Simulation summary

ZnTeO4 in P2/c, monoclinic | HSE06 | κ_lat (a axis, 300 K, HSE06 BTE) 4.64 W m⁻¹ K⁻¹ | HSE06 phonon thermal conductivity in the b direction at 300 K from Boltzmann transport theory 3.67 W m⁻¹ K⁻¹ | c-axis lattice thermal conductivity at 300 K from the Boltzmann transport equation with HSE06 5.10 W m⁻¹ K⁻¹ | phonon mean-free-path at a normalised accumulated thermal conductivity of 0.5 at 300 K (Peierls–Boltzmann equation, HSE06) 15.7 nm | average isotopically pure lattice thermal conductivity at 300 K (BTE, HSE06) 4.57 W m⁻¹ K⁻¹ | four-phonon scattering rate normalized to the total rate for heat-carrying phonons at 300 K (BTE at the HSE06 level) 16.2 %
LiCaN in Pnma, orthorhombic | HSE06 | κ_lat (a axis, 300 K, HSE06 BTE) 8.41 W m⁻¹ K⁻¹ | HSE06 phonon thermal conductivity in the b direction at 300 K from Boltzmann transport theory 12.24 W m⁻¹ K⁻¹ | c-axis lattice thermal conductivity at 300 K from the Boltzmann transport equation with HSE06 6.84 W m⁻¹ K⁻¹ | phonon mean-free-path at a normalised accumulated thermal conductivity of 0.5 at 300 K (Peierls–Boltzmann equation, HSE06) 25.1 nm | average isotopically pure lattice thermal conductivity at 300 K (BTE, HSE06) 9.33 W m⁻¹ K⁻¹ | four-phonon scattering rate normalized to the total rate for heat-carrying phonons at 300 K (BTE at the HSE06 level) 3.6 %
zinc-blende GaP in F-43m | HSE06 | κ_lat (a axis, 300 K, HSE06 BTE) 106.38 W m⁻¹ K⁻¹ | HSE06 phonon thermal conductivity in the b direction at 300 K from Boltzmann transport theory 106.38 W m⁻¹ K⁻¹ | c-axis lattice thermal conductivity at 300 K from the Boltzmann transport equation with HSE06 106.38 W m⁻¹ K⁻¹ | phonon mean-free-path at a normalised accumulated thermal conductivity of 0.5 at 300 K (Peierls–Boltzmann equation, HSE06) 798.1 nm | average isotopically pure lattice thermal conductivity at 300 K (BTE, HSE06) 118.26 W m⁻¹ K⁻¹ | four-phonon scattering rate normalized to the total rate for heat-carrying phonons at 300 K (BTE at the HSE06 level) 15.0 % [measured: thermal conductivity 110 W/(m K) (298 K, undoped), thermal conductivity 0.77 W/(cm K) (cubic, 300 K)]
Cu2In2Se3S in C2 | HSE06 | κ_lat (a axis, 300 K, HSE06 BTE) 5.94 W m⁻¹ K⁻¹ | HSE06 phonon thermal conductivity in the b direction at 300 K from Boltzmann transport theory 5.44 W m⁻¹ K⁻¹ | c-axis lattice thermal conductivity at 300 K from the Boltzmann transport equation with HSE06 5.29 W m⁻¹ K⁻¹ | phonon mean-free-path at a normalised accumulated thermal conductivity of 0.5 at 300 K (Peierls–Boltzmann equation, HSE06) 214.5 nm | average isotopically pure lattice thermal conductivity at 300 K (BTE, HSE06) 5.62 W m⁻¹ K⁻¹ | four-phonon scattering rate normalized to the total rate for heat-carrying phonons at 300 K (BTE at the HSE06 level) 16.2 %
Ba2CuMoO6 in I4/mmm, tetragonal | HSE06 (remark: without scattering by spins) | κ_lat (a axis, 300 K, HSE06 BTE) 5.03 W m⁻¹ K⁻¹ | HSE06 phonon thermal conductivity in the b direction at 300 K from Boltzmann transport theory 5.03 W m⁻¹ K⁻¹ | c-axis lattice thermal conductivity at 300 K from the Boltzmann transport equation with HSE06 2.75 W m⁻¹ K⁻¹ | average isotopically pure lattice thermal conductivity at 300 K (BTE, HSE06) 4.30 W m⁻¹ K⁻¹ | phonon thermal conductivity in the direction of highest conductivity at 300 K from HSE06 Boltzmann transport calculations 5.03 W m⁻¹ K⁻¹
Cu2MgSiSe2S2 in C2 | HSE06 | κ_lat (a axis, 300 K, HSE06 BTE) 4.24 W m⁻¹ K⁻¹ | HSE06 phonon thermal conductivity in the b direction at 300 K from Boltzmann transport theory 4.19 W m⁻¹ K⁻¹ | c-axis lattice thermal conductivity at 300 K from the Boltzmann transport equation with HSE06 4.41 W m⁻¹ K⁻¹ | phonon mean-free-path at a normalised accumulated thermal conductivity of 0.5 at 300 K (Peierls–Boltzmann equation, HSE06) 124.4 nm | average isotopically pure lattice thermal conductivity at 300 K (BTE, HSE06) 4.24 W m⁻¹ K⁻¹ | four-phonon scattering rate normalized to the total rate for heat-carrying phonons at 300 K (BTE at the HSE06 level) 12.7 %
NdLuSc2O6 in Ibca, orthorhombic | HSE06 | κ_lat (a axis, 300 K, HSE06 BTE) 2.48 W m⁻¹ K⁻¹ | HSE06 phonon thermal conductivity in the b direction at 300 K from Boltzmann transport theory 3.26 W m⁻¹ K⁻¹ | c-axis lattice thermal conductivity at 300 K from the Boltzmann transport equation with HSE06 2.92 W m⁻¹ K⁻¹ | phonon mean-free-path at a normalised accumulated thermal conductivity of 0.5 at 300 K (Peierls–Boltzmann equation, HSE06) 34.3 nm | average isotopically pure lattice thermal conductivity at 300 K (BTE, HSE06) 2.89 W m⁻¹ K⁻¹ | four-phonon scattering rate normalized to the total rate for heat-carrying phonons at 300 K (BTE at the HSE06 level) 7.0 %
GeSi2N4 in Cc, monoclinic | HSE06 | κ_lat (a axis, 300 K, HSE06 BTE) 78.14 W m⁻¹ K⁻¹ | HSE06 phonon thermal conductivity in the b direction at 300 K from Boltzmann transport theory 74.48 W m⁻¹ K⁻¹ | c-axis lattice thermal conductivity at 300 K from the Boltzmann transport equation with HSE06 94.71 W m⁻¹ K⁻¹ | phonon mean-free-path at a normalised accumulated thermal conductivity of 0.5 at 300 K (Peierls–Boltzmann equation, HSE06) 643.4 nm | average isotopically pure lattice thermal conductivity at 300 K (BTE, HSE06) 89.43 W m⁻¹ K⁻¹ | four-phonon scattering rate normalized to the total rate for heat-carrying phonons at 300 K (BTE at the HSE06 level) 1.0 %
ScHO in P2_1/c, monoclinic | HSE06 | κ_lat (a axis, 300 K, HSE06 BTE) 18.27 W m⁻¹ K⁻¹ | HSE06 phonon thermal conductivity in the b direction at 300 K from Boltzmann transport theory 28.75 W m⁻¹ K⁻¹ | c-axis lattice thermal conductivity at 300 K from the Boltzmann transport equation with HSE06 36.06 W m⁻¹ K⁻¹ | phonon mean-free-path at a normalised accumulated thermal conductivity of 0.5 at 300 K (Peierls–Boltzmann equation, HSE06) 68.9 nm | average isotopically pure lattice thermal conductivity at 300 K (BTE, HSE06) 28.18 W m⁻¹ K⁻¹ | four-phonon scattering rate normalized to the total rate for heat-carrying phonons at 300 K (BTE at the HSE06 level) 3.5 %
Pb5Ti5O14 in P1, triclinic | HSE06 | κ_lat (a axis, 300 K, HSE06 BTE) 1.38 W m⁻¹ K⁻¹ | HSE06 phonon thermal conductivity in the b direction at 300 K from Boltzmann transport theory 1.60 W m⁻¹ K⁻¹ | c-axis lattice thermal conductivity at 300 K from the Boltzmann transport equation with HSE06 2.10 W m⁻¹ K⁻¹ | phonon mean-free-path at a normalised accumulated thermal conductivity of 0.5 at 300 K (Peierls–Boltzmann equation, HSE06) 10.9 nm | average isotopically pure lattice thermal conductivity at 300 K (BTE, HSE06) 1.71 W m⁻¹ K⁻¹ | four-phonon scattering rate normalized to the total rate for heat-carrying phonons at 300 K (BTE at the HSE06 level) 18.2 %
iron monoxide (FeO) in C2/c, monoclinic | HSE06 (remark: without scattering by spins) | κ_lat (a axis, 300 K, HSE06 BTE) 8.09 W m⁻¹ K⁻¹ | HSE06 phonon thermal conductivity in the b direction at 300 K from Boltzmann transport theory 8.96 W m⁻¹ K⁻¹ | c-axis lattice thermal conductivity at 300 K from the Boltzmann transport equation with HSE06 6.37 W m⁻¹ K⁻¹ | average isotopically pure lattice thermal conductivity at 300 K (BTE, HSE06) 8.17 W m⁻¹ K⁻¹ | phonon thermal conductivity in the direction of highest conductivity at 300 K from HSE06 Boltzmann transport calculations 9.40 W m⁻¹ K⁻¹ [measured: FeO (Fm-3m): thermal conductivity 2.3 W/(m K) (polycrystal, 298 K, laser flash); FeO (wustite, Fm-3m): thermal conductivity 10 W/(m K) (296 K)]
chalcopyrite copper aluminum selenide | HSE06 | κ_lat (a axis, 300 K, HSE06 BTE) 5.18 W m⁻¹ K⁻¹ | HSE06 phonon thermal conductivity in the b direction at 300 K from Boltzmann transport theory 5.18 W m⁻¹ K⁻¹ | c-axis lattice thermal conductivity at 300 K from the Boltzmann transport equation with HSE06 5.80 W m⁻¹ K⁻¹ | phonon mean-free-path at a normalised accumulated thermal conductivity of 0.5 at 300 K (Peierls–Boltzmann equation, HSE06) 134.9 nm | average isotopically pure lattice thermal conductivity at 300 K (BTE, HSE06) 5.43 W m⁻¹ K⁻¹ | four-phonon scattering rate normalized to the total rate for heat-carrying phonons at 300 K (BTE at the HSE06 level) 15.0 %
BaMgPt2O6 in Cmcm, orthorhombic | HSE06 | κ_lat (a axis, 300 K, HSE06 BTE) 18.48 W m⁻¹ K⁻¹ | HSE06 phonon thermal conductivity in the b direction at 300 K from Boltzmann transport theory 18.48 W m⁻¹ K⁻¹ | c-axis lattice thermal conductivity at 300 K from the Boltzmann transport equation with HSE06 4.18 W m⁻¹ K⁻¹ | phonon mean-free-path at a normalised accumulated thermal conductivity of 0.5 at 300 K (Peierls–Boltzmann equation, HSE06) 49.3 nm | average isotopically pure lattice thermal conductivity at 300 K (BTE, HSE06) 13.96 W m⁻¹ K⁻¹ | four-phonon scattering rate normalized to the total rate for heat-carrying phonons at 300 K (BTE at the HSE06 level) 6.7 %
HgBe5I12 in P1 | HSE06 | κ_lat (a axis, 300 K, HSE06 BTE) 0.24 W m⁻¹ K⁻¹ | HSE06 phonon thermal conductivity in the b direction at 300 K from Boltzmann transport theory 0.18 W m⁻¹ K⁻¹ | c-axis lattice thermal conductivity at 300 K from the Boltzmann transport equation with HSE06 0.29 W m⁻¹ K⁻¹ | phonon mean-free-path at a normalised accumulated thermal conductivity of 0.5 at 300 K (Peierls–Boltzmann equation, HSE06) 5.0 nm | average isotopically pure lattice thermal conductivity at 300 K (BTE, HSE06) 0.22 W m⁻¹ K⁻¹ | four-phonon scattering rate normalized to the total rate for heat-carrying phonons at 300 K (BTE at the HSE06 level) 36.0 %
GaAlF6 in Imma | HSE06 | κ_lat (a axis, 300 K, HSE06 BTE) 8.88 W m⁻¹ K⁻¹ | HSE06 phonon thermal conductivity in the b direction at 300 K from Boltzmann transport theory 9.31 W m⁻¹ K⁻¹ | c-axis lattice thermal conductivity at 300 K from the Boltzmann transport equation with HSE06 8.09 W m⁻¹ K⁻¹ | phonon mean-free-path at a normalised accumulated thermal conductivity of 0.5 at 300 K (Peierls–Boltzmann equation, HSE06) 35.0 nm | average isotopically pure lattice thermal conductivity at 300 K (BTE, HSE06) 8.79 W m⁻¹ K⁻¹ | four-phonon scattering rate normalized to the total rate for heat-carrying phonons at 300 K (BTE at the HSE06 level) 6.2 %
wurtsalt ZnZrN2 in P3m1 | HSE06 | κ_lat (a axis, 300 K, HSE06 BTE) 9.47 W m⁻¹ K⁻¹ | HSE06 phonon thermal conductivity in the b direction at 300 K from Boltzmann transport theory 9.47 W m⁻¹ K⁻¹ | c-axis lattice thermal conductivity at 300 K from the Boltzmann transport equation with HSE06 8.87 W m⁻¹ K⁻¹ | phonon mean-free-path at a normalised accumulated thermal conductivity of 0.5 at 300 K (Peierls–Boltzmann equation, HSE06) 23.1 nm | average isotopically pure lattice thermal conductivity at 300 K (BTE, HSE06) 9.49 W m⁻¹ K⁻¹ | four-phonon scattering rate normalized to the total rate for heat-carrying phonons at 300 K (BTE at the HSE06 level) 9.0 %